{"compound": "sodium acid sulfate", "space_group": "P2_1/c, #14", "system": "+2.4% shear strain between [100] and [010]", "method": "SCAN", "computed smallest valence-to-conduction band gap at the same k-point [eV]": 6.432}
{"compound": "ordered Hf0.5Ti0.5O2", "space_group": "R-3m, #166", "method": "PBEsol", "computed smallest valence-to-conduction band gap at the same k-point [eV]": 1.833}
{"compound": "WO3", "space_group": "P-421m", "system": "+1.5% uniaxial strain along [110]", "method": "HSE06@PBE", "computed smallest valence-to-conduction band gap at the same k-point [eV]": 3.067, "expt.": "unstrained WO3 (P21/c): smallest direct gap = 3.5 eV (direct optical gap, photoelectrochemical)"}
{"compound": "MgZnO2", "space_group": "R-3m", "system": "-2% biaxial strain in the (0001) plane", "method": "HSE06@PBE", "computed smallest valence-to-conduction band gap at the same k-point [eV]": 4.684, "expt.": "MgZnO2 (alloy, P63mc): band gap = 4.5 eV (film)"}
{"compound": "Mg3Zr2O7", "space_group": "Cmc2_1, #36", "system": "on the lattice of Mg3Ti2O7", "method": "HSEsol", "computed smallest valence-to-conduction band gap at the same k-point [eV]": 6.019}
{"compound": "Ga4TeSe2S", "space_group": "R3m", "system": "+3% biaxial strain in the (0001) plane", "method": "optB88-vdW", "computed smallest valence-to-conduction band gap at the same k-point [eV]": 0.403}
{"compound": "Li2ZrWO6", "space_group": "R3", "method": "HSE06@PBE", "computed smallest valence-to-conduction band gap at the same k-point [eV]": 5.121}
{"compound": "In2GaAlAs4", "space_group": "Pmm2", "method": "HSE06", "computed smallest valence-to-conduction band gap at the same k-point [eV]": 1.133}